Computed values

At the PBE level, Ba2SbVO6 (P4/mmm) (spins ferromagnetic) (remark: doubtful: the average over energy may be far from the value at the Fermi level itself, and can even change the other way) shows a density of electronic states g(E) within roughly 0.4 eV on either side of the Fermi level of 0.293 states/eV per atom.
According to rev-vdW-DF2, senarmontite (antimony sesquioxide) has a mean atomic volume of 17.1 A^3/atom. Experimentally, it has a volume of 17.10 Å³/atom (diffraction).
According to PBEsol, indium(II) sulfide (P63mc) has an energy per atom referenced to the Pnnm structure of 248.3 meV/atom.
According to r2SCAN, Th2N2BrCl (P21/m) (under biaxial strain of -3% in the (001) plane) has a mean atomic volume of 19.7 A^3/atom.
At the PBE level, LuLaPCl (R3m) (remark: doubtful: it includes the strain energy of another functional's geometry) shows an E_form of -1.57 eV per atom.
At the PBEsol level, MoWO6 (P4mm) (under biaxial strain of +1.2% in the (110) plane) (remark: doubtful: the cells may differ in a second way, such as a distortion that only some of them made, so their differences needn't come from the stated change) shows an effective mass of electrons of 0.34 mₑ.
At the PBE0 level, CdHgSTe (P3m1) (under biaxial strain of -0.5% in the (0001) plane) (remark: doubtful: the run may have ended in a false, metastable or unconverged electronic or spin state) shows a computed smallest direct gap of 0.676 eV.
According to LDA, NbVW2 (Cm) has a density of electronic states g(E) within roughly 0.4 eV on either side of the Fermi level of 0.780 states/eV per atom.
At the PBEsol level, HfSi2O6 (C222) (-2.4% (100) biaxial strain, out-of-plane dimension fixed) shows a strain-induced change in total energy of 14.97 meV/atom and an average in-plane normal stress (+ tensile, − compressive) of -5.447 GPa.
At the PBE level, cubic perovskite PbSnO3 (Pm-3m) shows a lowest ω_opt(Γ) (< 0 if imaginary) of -117.6 cm^-1.
At the MACE-MPA-0 (machine-learned potential) level, Ba2ZrHfO6 (Fm-3m) shows a mean atomic volume of 15.1 A^3/atom.
At the PBE level, TaNb3N4 (Pmm2) (under uniaxial strain of +3% in the [010] direction, other dimensions fixed) shows a mean nearest-neighbour distance of 2.251 Å, a shortest Ta nearest-neighbour distance of 2.246 Å and a maximum first-shell Ta–neighbour separation r_max of 2.247 Å.
At the PBE level, Sc2GaN3 (I4/mmm) shows a mean atomic volume of 11.1 A^3/atom.
According to PET-OMAD-S (machine-learned potential), MoReS2Te2 (Imm2) (under biaxial strain of -1% in the (001) plane) has a strain-induced change in total energy of 1.355 meV/atom and an average in-plane normal stress (+ tensile, − compressive) of -1.057 GPa.
According to PBE+D3(BJ), CuAu-ordered Ga2PAs (+1% axial strain in the [001] direction) has a mean atomic volume of 21.7 A^3/atom.
At the r2SCAN level, Zr2Ti2CN3 (R-3m) (+1.5% biaxial strain in the (0001) plane) shows a mean atomic volume of 11.2 A^3/atom.
At the MACE-MPA-0 (machine-learned potential) level, HfNiGe (F-43m) shows a K_0 of 151 GPa.
According to PBE, a two-dimensional structure of AlTaSe2Te2 (ε = +3% along the shortest lattice translation, zero transverse strain) has a σ_2D (uniaxial, tensile positive) of 1.608 N/m.
According to PBE, BaBe3O4 (P-62c) has a static dielectric constant ε_0 of 8.5.
According to LDA, Cu3Ag3Sn2 (Pmm2) (under biaxial strain of +2% in the (001) plane) has a density of electronic states g(E) within roughly 0.2 eV on either side of the Fermi level of 0.258 states/eV per atom.
According to r²SCAN+D4, CuAl3 (Pm-3m) has an E_form of -0.03 eV per atom.
According to PBE+U, Rb2VI6O18 (P-1) has a lattice parameter along the a axis of 7.735 Å, a cell length b of 7.830 Å and a length of lattice vector c of 7.831 Å.
According to PET-OMat-S (machine-learned potential), Ga2PSb (P3m1) (keeping the Ga2AsSb lattice) (remark: without LO-TO splitting) has a highest optical phonon frequency at Γ of 298 cm^-1.
At the optB86b-vdW level, AgBSi (P63/mmc) (under 7.5 GPa) shows a density of electronic states g(E) within roughly 0.2 eV on either side of the Fermi level of 0.146 states/eV per atom.